First-principles data

RuSrF₅ (C2/c) was studied in DFT-HSE06, where its calculated smallest valence-to-conduction band separation at the same k-point equals 2.68 eV.
AuCu₃F₈ (P1̄) was studied in DFT-r2SCAN, where its calculated smallest valence-to-conduction band separation at the same k-point equals 1.07 eV and its calculated SOC-corrected band gap equals 0.94 eV.
Within DFT-r2SCAN, Be₅K₂As₄ (Cmcm) is found to have a calculated smallest valence-to-conduction band separation at the same k-point of 1.83 eV.
PaAuCl₆ (P1̄) was studied in DFT-HSE06, where its calculated smallest valence-to-conduction band separation at the same k-point equals 3.24 eV, its calculated SOC-corrected band gap equals 2.97 eV and its calculated SOC-corrected minimum direct gap equals 2.97 eV.
ZnBaF₅ (Immm) was studied in DFT-HSE06, where its calculated smallest valence-to-conduction band separation at the same k-point equals 1.21 eV.
KNaFeO3 (C2/c) was studied in DFT-HSE06, where its calculated smallest valence-to-conduction band separation at the same k-point equals 2.48 eV.
BiS₂ (C2/m) was studied in GW (G0W0 from r2SCAN), where its calculated smallest valence-to-conduction band separation at the same k-point equals 2.18 eV, its quasiparticle renormalization factor Z at the VBM equals 0.74, its CBM quasiparticle weight Z equals 0.79, its calculated SOC-corrected band gap equals 1.64 eV and its calculated SOC-corrected minimum direct gap equals 1.90 eV. As measured, BiS2 (monoclinic high-pressure phase, C2/m) has a band gap of 1.1 eV (powder, UV-Vis-NIR spectroscopy).
Within r2SCAN+U, CrF₃ (P4/mbm) is found to have a calculated smallest valence-to-conduction band separation at the same k-point of 3.29 eV.
Within DFT-HSE06, LuHO (F4̄3m) is found to have a calculated smallest valence-to-conduction band separation at the same k-point of 5.60 eV and a calculated SOC-corrected band gap of 4.98 eV.
KCN₇ (P2₁/c) was studied in DFT-HSE06, where its calculated smallest valence-to-conduction band separation at the same k-point equals 4.64 eV and its calculated SOC-corrected band gap equals 4.62 eV.
InYTe₂ (P3m1) was studied in r2SCAN+rVV10, where its calculated smallest valence-to-conduction band separation at the same k-point equals 1.77 eV and its calculated SOC-corrected band gap equals 0.57 eV.
VInI₂F (P4/mmm) was studied in DFT-HSE06, where its calculated smallest valence-to-conduction band separation at the same k-point equals 0.91 eV and its calculated SOC-corrected band gap equals 0.83 eV.
InYBa₂S₅ (Cmc2₁) was studied in DFT-HSE06, where its calculated smallest valence-to-conduction band separation at the same k-point equals 2.71 eV and its calculated SOC-corrected band gap equals 2.69 eV.
WNaF₆ (C2/m) was studied in DFT-HSE06, where its calculated smallest valence-to-conduction band separation at the same k-point equals 2.15 eV.
Pu₃CrCs₂O₁₂ (R3̄m) was studied in DFT-HSE06, where its calculated smallest valence-to-conduction band separation at the same k-point equals 1.90 eV.
Within r2SCAN+rVV10, Cs3PbCd2Cl9 (P-3m1) is found to have a calculated smallest valence-to-conduction band separation at the same k-point of 3.64 eV and a calculated SOC-corrected band gap of 2.44 eV.
Ru₄Ba₇O₁₅Br₂ (R3̄m) was studied in DFT-HSE06, where its calculated smallest valence-to-conduction band separation at the same k-point equals 0.93 eV.
Ba₂ZnScB₃O₉ (P1̄) was studied in DFT-r2SCAN, where its calculated smallest valence-to-conduction band separation at the same k-point equals 4.86 eV.
Within DFT-HSE06, Pb₂Se₄H₂ (P1) is found to have a calculated smallest valence-to-conduction band separation at the same k-point of 1.41 eV, a calculated SOC-corrected band gap of 1.00 eV and a calculated SOC-corrected minimum direct gap of 1.05 eV.
Within DFT-HSE06, InAsSe₃ (C2/m) is found to have a calculated smallest valence-to-conduction band separation at the same k-point of 0.88 eV and a calculated SOC-corrected band gap of 0.87 eV.
VScSbO₆ (C2/c) was studied in DFT-HSE06, where its calculated smallest valence-to-conduction band separation at the same k-point equals 2.75 eV and its calculated SOC-corrected band gap equals 2.68 eV.
Ho₂CeCs₃Te₆ (C2/m) was studied in r2SCAN+rVV10 (remark: 4f levels left out), where its calculated smallest valence-to-conduction band separation at the same k-point equals 1.00 eV.
HfBaH₆ (P2/c) was studied in DFT-HSE06, where its calculated smallest valence-to-conduction band separation at the same k-point equals 3.78 eV, its calculated SOC-corrected band gap equals 3.60 eV and its calculated SOC-corrected minimum direct gap equals 3.77 eV.
Within r2SCAN+rVV10, C₁₆H₁₄N₂O (P2₁/m) is found to have a calculated smallest valence-to-conduction band separation at the same k-point of 1.64 eV.